Computed values

Calculations on the Ag₂BeSnS₄ (112) surface in I4̄2m with r2SCAN (remark: may be polar) yield a surface energy of 0.5 J/m2.
Calculations on LaGe3 in Cmcm with r²SCAN+rVV10 yield a density of 6.46 g/cm³, an energy above competing phases of 72 meV/atom, a cohesive energy of 4.62 eV/atom and a states at Fermi level of 0.33 per eV per atom.
Calculations on Cu2CdSiSeS3 in Pmn21 with HSE06 yield a theoretical least direct gap of 2.08 eV and a theoretical band gap with spin-orbit coupling of 2.08 eV.
With the study of doping limits (r²SCAN+rVV10, against HSE06's band edges), we obtain for SrCu2GeSe4 in Ama2 a n-type doping limit below the conduction-band bottom of 0.84 eV and a p-type doping limit above the valence-band top of 0.01 eV.
Calculations on Li₄TaO₅ in I4/m with r2SCAN (remark: with most of the surface rearranged) yield an elongation of the equilibrium shape of 1.06, a flatness of the equilibrium shape of 1, a share of the equilibrium shape on its main form of face of 51 %, a mean surface energy of the equilibrium shape of 0.478 J/m², a formation energy of a 5 nm particle of -2.341 eV per atom and a sphericity of the equilibrium shape of 0.89.
Calculations on Ru₂Be₂Al in I4/mmm with r2SCAN (remark: the magnetic order is undecided) yield a magnetic moment of 0.0 μB/atom.
With r2SCAN, we obtain for AgZn₁₈W₁₇N₃₆ in P6̄m2 a bulk modulus of 271 GPa.
With PET-MAD, on structures that it relaxed and DFT didn't, we obtain for the (11-21) surface of MoAlSi in P3212 (remark: on (11−21), O nearest to Al, H to Si) a barrier to splitting adsorbed H2O by a learned potential, which relaxed the structures of 0.51 eV and a transition-state energy for splitting H2O by a learned potential, which relaxed the structures of -0.50 eV.
Calculations on a neutral Cd vacancy in MgCd3Te4 in P-43m with r²SCAN+rVV10 yield a change of the net moment by a vacancy of 1.14 μB.
With r2SCAN, we obtain for Li₂PdO₃ in C2/m a theoretical band gap of 1.9 eV. When it is measured, the band gap is 2.29 eV (UV-vis diffuse reflectance).
Calculations on Ti₂VO₄ in Fdd2 with HSE06 yield a volume of 10 Å³/atom.
Calculations on Tl₂ZnSnS₄ in I4̄2m with DD-r²SCANH with spin-orbit coupling yield an excess of the least direct gap over the band gap by DD-r2SCANH of 0.00 eV.
With r²SCAN+rVV10, we obtain for Ti₃WC₄ in R3̄m a shear modulus of 220 GPa and a Young's modulus of 529 GPa.
With r2SCAN, we obtain for TiNb3C4 in Cmmm an elongation of the equilibrium shape of 1, a flatness of the equilibrium shape of 1.05, a mean surface energy of the equilibrium shape of 1.61 J/m², a formation energy of a 5 nm particle of -0.580 eV per atom and a sphericity of the equilibrium shape of 0.81.
Calculations on the TiP-type zirconium monoarsenide (101̄2) surface in P6₃/mmc with r2SCAN yield a work function of 3.3 eV.
With r²SCANh, we obtain for Ag₇Cd₄CrSi₄S₁₆ in P1 a density of 4.41 g/cm³ and an energy above competing phases of 47 meV/atom.
With r²SCANh, we obtain for HfSnNb₂(PO₄)₆ in R3 a formation energy of -2.7 eV/atom.
Calculations on In₃GaSb₄ in P4̄3m with r²SCAN+rVV10 yield a density of 5.66 g/cm³, an energy above competing phases of 12 meV/atom and a cohesive energy of 2.96 eV/atom.
With r²SCAN+rVV10, we obtain for Rb3GeTe3 in C2/c a bulk modulus of 14 GPa.
With r2SCAN, we obtain for UPt₂Ga in P6₃/mmc a formation energy of -0.9 eV/atom.
With PBEsol, we obtain for Ti3Zn2O in P4132 a bulk modulus of 160 GPa.
With r2SCAN, we obtain for tetragonal iron hemiboride in I4/mcm (elements: metals) an energy of the cheapest swap of two unlike atoms of 3.05 eV.
With r²SCAN+rVV10, we obtain for KC₄ON₃H₂ in P2₁/c a volume of 13 Å³/atom. As measured, KC4ON3H2 (P21/c) has a volume of 13.88 Å³/atom (298 K, diffraction).
With r²SCAN+rVV10, we obtain for Pd₂Bi₃Te in P3̄m1 a bulk modulus of 53 GPa.